Formula; Symmetry; Case; Functional; Result; experimental value
LiNbS₃; R3c; (112̄0) surface plane, 6.3 Å film; PBEsol; theoretical Eg^dir 1.172 eV; -
ordered MoSe₁.₇₅S₀.₂₅; R3m; freestanding sheet, 1 layer; PBE+D3(BJ); theoretical bandgap 1.53 eV; -
GeSi₃H; -; freestanding sheet, with Cl for the outermost H; PBEsol; "mean nearest-neighbour distance 2.259 Å; vertical distance between the top and bottom atoms 14.67 Å; nearest-neighbor distance between a substituted site and the rest of the film 2.061 Å"; -
ordered Ta₀.₂₅Nb₀.₇₅C; P6̄m2; -; PBE; mean density of states in a window of roughly ±0.4 eV centred on EF 0.405 states/eV per atom; -
Fe₅Co; Cmmm; (010) surface plane, 8.0 Å film; r2SCAN; "mean density of states in a window of roughly ±0.2 eV centred on EF 0.733 states/eV per atom; spin polarisation of the electronic states near the Fermi level -67.12 %; highest spin magnetic moment among all atomic sites 3.003 μ_B"; -
NiCu₂; Immm; (010) surface plane, 7.2 Å film; PET-OMat-S (machine-learned potential); surface energy per unit area 1.90 J m-2; -
zinc-blende GaP; F-43m; (110) surface, 7.7 Å film; PBEsol; conduction band minimum below the vacuum level 4.24 eV; electron affinity 3.74 eV ((110) face, photoemission ionisation energy less the band gap)
beta-cristobalite silica; I4̄2d; fluorine replacing oxygen (F_O), 1 in 16; SevenNet-0 (machine-learned potential); substitution energy E_sub 2.50 eV; -
ZnHg₂S₂Se; P3m1; (112̄0) surface plane, 4.2 Å film; PET-OMat-S (machine-learned potential); surface energy per unit area 0.10 J m-2; -
ordered GeS₀.₅Se₀.₅; -; freestanding sheet; HSE06@PBE; conduction band minimum below the vacuum level 3.04 eV; -
MgPt₂Al; P2₁; (001) surface plane, 10.0 Å film; r2SCAN; electron work function 4.02 eV; -
PdNiGeSi; Pmn21; (010) surface, 5.7 Å film; PBE; electron work function 4.68 eV; -
ZrNiAl; P-62m; -; PBEsol; enthalpy of formation -0.67 eV per atom; -
β-silicon nitride; P6₃/m; neutral silicon self-interstitial (Siᵢ), 28-atom cell, Si-rich; PET-OMat-S (machine-learned potential); defect formation enthalpy ΔHf 6.24 eV; -
Si₂GeN₄; P1; antimony replacing germanium (Sb_Ge) (site 2 of 4), 1 in 4; r2SCAN; "net spin magnetization integrated over the cell 1 μ_B; highest spin magnetic moment among all atomic sites 0.245 μ_B"; -
InAlO₃; P6₃/mmc; (101̄0) surface plane, 5.6 Å film; HSE06@PBE; theoretical bandgap 3.18 eV; -
InBP2; R3m; -; MACE-MPA-0 (machine-learned potential); "Hill-averaged shear modulus GH 22.46 GPa; Young's modulus E in the Hill approximation 61.01 GPa; c11 84.29 GPa; c12 42.12 GPa; c13 76.16 GPa; c33 180.0 GPa"; -
ordered W₀.₅Mo₀.₅Si₂; Cmmm; neutral vacancy on the molybdenum sublattice (V_Mo), 36-atom cell, from the pure elements; PET-OMAD-S (machine-learned potential); defect formation enthalpy ΔHf 3.83 eV; -
LaTiGe₂; Cmcm; neutral vacancy on the germanium sublattice (V_Ge) (5-fold site), 32-atom cell; r2SCAN; mean density of states in a window of roughly ±0.4 eV centred on EF 0.692 states/eV per atom; -
Sr₂CN₂Cl₂; C2/m; (100) surface plane, 14.3 Å film; PBEsol; ionization energy 4.66 eV; -
Ti₂NbN₃; Immm; -; PBE; mean density of states in a window of roughly ±0.2 eV centred on EF 0.442 states/eV per atom; -
Li5CuCl6; P3m1; -; PBE; "a 3.917 Å; unit cell dimension c 18.91 Å"; -
VAl₃O₆; R3; -; PBE; highest spin magnetic moment among all atomic sites 1.496 μ_B; -
Al₃Ga₃As₂Sb₄; C222; -; LDA; enthalpy of formation -0.20 eV per atom; -